Computed values

formula  symmetry  functional  volume [Å³/atom]  experiment
CrPdF<sub>6</sub>  R-3  r²SCAN+U  12.0  -
Be<sub>2</sub>Ag<sub>2</sub>KF<sub>7</sub>  R32  r²SCAN  14.1  -
Sn<sub>2</sub>PtRhBa  P4/nmm  r²SCAN  23.7  -
TaTiSi<sub>2</sub>As<sub>2</sub>  P4mm  r²SCAN  15.9  -
K<sub>3</sub>NdP<sub>2</sub>O<sub>8</sub>  P2<sub>1</sub>/m  r²SCAN  14.3  -
Ba<sub>8</sub>AsN<sub>4</sub>  C2/m  r²SCAN+rVV10  32.9  -
Na2BeO2  P21/c  r²SCAN  11.6  Na2BeO2 (P21): volume 11.89 Å³/atom (diffraction)
Zr3ZnO  Cmcm  r²SCAN  16.9  -
Ga<sub>3</sub>Cr<sub>4</sub>Y<sub>2</sub>C<sub>3</sub>  C2/c  r²SCAN  13.6  -
C<sub>13</sub>H<sub>20</sub>BrNO<sub>2</sub>  P-1  r²SCAN+rVV10  9.0  -
Al<sub>2</sub>Ga<sub>3</sub>Y<sub>3</sub>  Cmcm  r²SCAN  21.3  -
Ga<sub>2</sub>Sc<sub>6</sub>ON  Fm-3m  r²SCAN  16.5  -